compound	space group	system	theory	remark	result	measured
CrTiHfN₃ (110) surface	I4mm, no. 107	slab thickness = 4.3 Å	GGA-PBEsol	-	surface energy 1.41 J/m2	-
AlBN₂ (010) surface	Pmc2₁, no. 26	slab thickness = 10.0 Å	GGA-PBEsol	-	mean distance to the nearest neighbour 1.657 Å; distance between the film's outermost nuclei 8.169 Å; shortest distance between two atoms 1.558 Å	-
Co3Ge2	P-6m2	(11-20) surface, 3.9 Å film	GGA-PBEsol	-	net magnetic moment 0.57 μB/atom	-
Sr3Ti2RuO9	P-3m1	-	GGA-PBEsol	-	formation energy -2.81 eV/atom	-
NbVAs₄ (010) surface	Cm, no. 8	slab thickness = 10.1 Å	GGA-PBE	-	surface energy 1.46 J/m2	-
Pd₂In₃	P-3m1, no. 164	zinc dopant on an indium site (Zn_In) (11-fold site), 1/18 substitution	GGA-PBE	-	substitution energy 0.20 eV	-
GaSe (gallium selenide)	-	sheet	GGA-PBEsol	-	theoretical band gap 2.10 eV	-
CaZrO₃ (calcium zirconate)	P3m1, no. 156	scandium dopant on a zirconium site (Sc_Zr), (0001) biaxial strain ε_∥ = +2% (ordered-cell indexing), 1 of 6 sublattice sites	LDA	-	theoretical widest gap near the Fermi level 3.452 eV; theoretical gap between filled and empty levels 0.000 eV	-
MgHf₂O₅	Cmcm, no. 63	-	r²SCAN	doubtful	mean electron effective mass 0.51 m_e	-
orthorhombic TiNiSi (010) surface	-	slab thickness = 7.3 Å	GGA-PBE	-	density of states within about 0.2 eV of the Fermi level 1.063 states/eV per atom	-
RuO2	P42/mnm	(100) surface, 11.2 Å film	GGA-PBE	-	theoretical band gap 0.00 eV	bulk RuO2 (rutile, P42/mnm): band gap 0 eV (metallic, no gap)
LiTaO3	C2/m	-	GGA-PBEsol	-	formation energy -2.73 eV/atom	LiTaO3 (hexagonal, R3c): formation enthalpy -1419.2 kJ/mol (298 K)
TiNbO₄ (100) surface	Imm2, no. 44	slab thickness = 7.8 Å	MACE-MPA-0 (machine-learned potential)	-	surface energy 0.41 J/m2	-
In₃Ga₂AlN₆	Cm, no. 8	-	PET-OMAD-S (machine-learned potential)	-	longitudinal speed of sound in a polycrystal 6.395 km/s; transverse speed of sound in a polycrystal 3.468 km/s; elastic Debye temperature 488.7 K	-
HfTiO₄ (hafnium titanate)	P2₁/m, no. 11	(010) facet, slab thickness = 3.6 Å	GGA-PBE	-	electron affinity 4.06 eV	-
HInO2	Pmn21	(100) surface, 10.0 Å film	PW91	-	electron affinity 4.75 eV	-
thortveitite-type In2Ge2O7	C2/m	(110) surface, 10.5 Å film	PBE0@PBE	-	ionization energy 9.20 eV	-
IrCu₅Al₆	Pmmm, no. 47	iron dopant on a copper site (Fe_Cu) (next to 8 Al, 5 Cu and 1 Ir), 1/10 substitution	SevenNet-0 (machine-learned potential)	doubtful: it relaxed to a cell whose proportions differ from the given one's by over 8%	substitution energy -0.62 eV	-
zinc-blende aluminum arsenide	F-43m, no. 216	-	B3LYP	-	theoretical band gap 2.83 eV	band gap 2.15 eV (zincblende, 298 K)
Fe₄SeS₃	-	sheet	GGA-PBEsol	doubtful: the cell and its end members may not have kept one structure	energy of mixing from FeS and FeSe as such sheets -4.047 meV/atom	-
h-barium titanate	-	iron dopant on a titanium site (Fe_Ti) (site 2 of 2), 1/6 substitution	LDA	-	net spin moment of the cell 2.001 μB; largest spin moment on one atom 1.716 μB	-
SnSb (tin antimonide)	I-4m2, no. 119	-	MACE-MPA-0 (machine-learned potential)	-	volume 28.5 Å³/atom	SnSb (Fm-3m): volume 28.79 Å³/atom (diffraction)
Cs2RbI3	I4/mmm	(110) surface, 15.1 Å film	HSE06@PBE	-	ionization energy 6.15 eV	-
TiPtSi₂	Pm, no. 6	neutral vacant platinum site (Va_Pt) (next to 2 Pt, 6 Si and 2 Ti), calculated in a cell of 32 atoms	GGA-PBEsol	-	mean outward shift of the defect site's first shell of neighbours -0.071 Å; largest shift of a host atom 0.245 Å	-
ZnIn₆GeN₈	P3m1, no. 156	neutral vacant nitrogen site (Va_N) (site 4 of 4), calculated in a cell of 32 atoms	GGA-PBE	doubtful: the result may have an error that comes from the set-up or the analysis	mean outward shift of the defect site's first shell of neighbours 0.000 Å	-
Ta₃NbS₈	-	sheet	r²SCAN	-	density of states within about 0.4 eV of the Fermi level 0.564 states/eV per atom; highest zone-centre vibration of the computed cell 398.3 cm⁻¹	-
Sn₂ZnO₃	-	neutral vacant oxygen site (Va_O) (next to 1 Sn and 3 Zn) in a sheet, calculated in a cell of 36 atoms	r²SCAN	doubtful: it relaxed to a cell whose proportions differ from the given one's by over 8%	ionization energy 5.01 eV	-
ZrHf₂N₄	Pm, no. 6	neutral interstitial fluorine (Fᵢ), calculated in a cell of 28 atoms	GGA-PBE	-	largest shift of a host atom 0.395 Å	-
Al (aluminum)	Fm-3m, no. 225	(001) facet, slab thickness = 22.2 Å	GGA-PBE	-	mean distance to the nearest neighbour 2.854 Å; distance between the film's outermost nuclei 20.24 Å; shortest distance between two atoms 2.849 Å	-
TaN	-	(11-20) film, about 7 Å thick	GGA-PBE	-	work function 4.41 eV	-
Al₄GeSiS₁₀	Pmn2₁, no. 31	neutral interstitial sulfur (Sᵢ), calculated in a cell of 32 atoms	GGA-PBE	-	largest shift of a host atom 0.786 Å	-
pyrite-type ruthenium disulfide (001) surface	Pa-3, no. 205	slab thickness = 11.2 Å	LDA	-	ionization energy 5.27 eV	-